{"compound": "potassium lanthanum telluride (KLaTe2)", "space_group": "R-3m, #166", "method": "PBE0@PBE", "calculated lowest direct bandgap [eV]": 3.518}
{"compound": "BaZn2PAs", "space_group": "P4mm, #99", "method": "BLYP", "remark": "doubtful: it includes the strain energy of another functional's geometry", "ΔE_f [eV atom⁻¹]": -0.67}
{"compound": "nickelous oxide (NiO)", "space_group": "R-3m, #166", "system": "under uniaxial strain of +3% in the [11-20] direction", "measured": "unstrained NiO (rhombohedral, R-3m): ordered moment 2 μB (for Ni, neutron diffraction)", "method": "PBE+U", "largest atomic spin magnetic moment [Bohr magnetons]": 1.712}
{"compound": "TiTa intermetallic", "space_group": "Cmmm, #65", "system": "under uniaxial strain of -1.6% in the [100] direction", "method": "revPBE", "density of states at the Fermi energy [states/eV per atom]": 1.824, "mean carrier speed at the Fermi energy [10⁵ m/s]": 3.500, "E(ε) − E(0) [meV atom⁻¹]": 0.948, "uniaxial stress (+ tensile, − compressive) [GPa]": -1.118}
{"compound": "ScSbSe2Te", "space_group": "R3m, #160", "system": "under uniaxial strain of +0.75% in the [1-100] direction", "method": "r²SCAN+rVV10", "calculated energy band gap [eV]": 0.86}
{"compound": "barium bismuth tantalum oxide (Ba2BiTaO6)", "space_group": "R-3, #148", "method": "PBEsol", "atomic volume [Å3/atom]": 15.6}
{"compound": "cadmium cobalt oxide (CdCo5O6)", "space_group": "P3m1, #156", "system": "P = 8 GPa", "method": "PBE", "calculated energy band gap [eV]": 0.00}
{"compound": "In3GaN3As", "space_group": "P3m1, #156", "system": "(11-20) biaxial strain, ε = +1%", "method": "PBEsol", "E(ε) − E(0) [meV atom⁻¹]": 0.841, "average in-plane normal stress (+ tensile, − compressive) [GPa]": 1.333}
{"compound": "tausonite (strontium titanium trioxide)", "system": "under uniaxial strain of +2.4% in the [111] direction", "method": "PBEsol", "E(ε) − E(0) [meV atom⁻¹]": 5.641, "uniaxial stress (+ tensile, − compressive) [GPa]": 6.531}
{"compound": "zirconium titanium cobalt arsenide (ZrTiCo2As2)", "space_group": "P-4m2, #115", "method": "PBEsol", "static ε_r": 28.7}
{"compound": "zirconium tin sulfide (ZrSnS4)", "system": "sheet, at the lattice parameters of ZrSnSe4", "method": "HSE06", "valence band maximum below the vacuum level [eV]": 7.34}
{"compound": "ordered W0.5Mo0.5N", "space_group": "P-3m1, #164", "system": "(11-20) biaxial strain, ε = +3%", "method": "r²SCAN", "unit cell dimension a [Å]": 2.897, "lattice parameter c [Å]": 17.73, "D_calc [g/cm³]": 12.22, "mean nearest-neighbour distance [Å]": 2.196, "shortest N nearest-neighbour distance [Å]": 2.185, "distance from N to its farthest first-shell neighbor [Å]": 2.258}
{"compound": "mercury(II) sulfide (HgS)", "space_group": "P6_3mc, #186", "system": "+2.25% biaxial strain in (0001), no Poisson relaxation", "measured": "unstrained HgS (cinnabar, P3121): highest zone-centre phonon 347.6 cm⁻¹ (powder, Raman spectroscopy)", "method": "WC", "remark": "without LO-TO splitting", "highest Γ-point phonon frequency [cm⁻¹]": 275}
{"compound": "rutile titanium(IV) oxide", "system": "(001) biaxial strain, ε = +0.75%", "measured": "unstrained TiO2 (rutile, P42/mnm): highest zone-centre phonon 826 cm⁻¹ (B2g, highest Raman-active mode)", "method": "r²SCAN", "remark": "without LO-TO splitting", "highest Γ-point phonon frequency [cm⁻¹]": 797}
{"compound": "Cu2Se", "space_group": "Fm-3m", "system": "on the lattice of Cu2S", "measured": "unstrained Cu2Se (cubic, Fm-3m): band gap 1.4 eV (indirect)", "method": "PBEsol+D3(BJ)", "calculated energy band gap [eV]": 0.00}
{"compound": "nickeline (NiAs)", "space_group": "P63/mmc", "system": "-2% biaxial strain in the (0001) plane", "method": "MACE-MPA-0 (machine-learned potential)", "remark": "without LO-TO splitting", "highest Γ-point phonon frequency [cm⁻¹]": 264}
{"compound": "NiAs-type titanium(II) selenide", "space_group": "P6_3/mmc, #194", "method": "LDA", "softest optical mode frequency at q = 0 (negative if unstable) [cm⁻¹]": 179.5}
{"compound": "Li2GaScO4", "space_group": "C2/m", "method": "LDA", "effective mass of electrons [m0]": 0.47}
{"compound": "cadmium zinc scandium oxide (CdZn2Sc2O6)", "space_group": "R3m, #160", "method": "MACE-MPA-0+D3(BJ) (machine-learned potential)", "atomic volume [Å3/atom]": 13.0}
{"compound": "ordered Mg0.75Zn0.25S", "space_group": "Cmmm, #65", "method": "HSE06", "calculated lowest direct bandgap [eV]": 2.506}
{"compound": "lanthanum tin germanide (LaSn2Ge2)", "space_group": "P-3m1, #164", "method": "PET-OMat-S (machine-learned potential)", "ΔE_f [eV atom⁻¹]": -0.32}
{"compound": "PdSe", "space_group": "F-43m", "measured": "PdSe (P42/m): density 7.8 g/cm³", "method": "PBEsol", "D_calc [g/cm³]": 6.984, "mean nearest-neighbour distance [Å]": 2.428, "unit cell dimension a [Å]": 5.607, "smallest separation between any palladium atom and another atom [Å]": 2.428}
{"compound": "L10 NiFe", "space_group": "P4/mmm, #123", "system": "(001) biaxial strain, ε = -3%", "measured": "unstrained Fe0.5Ni0.5 (alloy, Fm-3m): saturation moment per atom 1.69 μB (experimental value quoted from Swartzendruber et al.)", "method": "PBEsol", "total magnetic moment per atom [μ_B/atom]": 1.50}
{"compound": "SnTiO2Se", "space_group": "Pmm2, #25", "system": "P = 15 GPa", "method": "HSE06", "calculated energy band gap [eV]": 0.00}